Simulation summary

Calculations on MgInAlO4 (R3m) (+3% uniaxial strain along [0001]) with MS0 yield a strain energy E_s of 6.484 meV/atom and an axial stress under uniaxial loading (tensile positive) of 6.221 GPa.
Calculations on HfW2ZrSi4 (Pm, no. 6) with DFT-PBEsol yield a frequency of the lowest Γ-point optical mode (negative values denote imaginary frequencies) of 104.7 cm⁻¹.
Calculations on Mg2HfTiO6 (R3, no. 146) (+0.75% axial strain in the [0001] direction) with DFT-PBEsol yield an atomic volume of 10.8 A^3/atom.
Calculations on hcp lutecium ((11-20) in-plane biaxial strain of +3%) with MS2 yield an atomic volume of 29.2 A^3/atom. In experiments on unstrained Lu (P63/mmc), the volume is 29.50 Å³/atom (diffraction).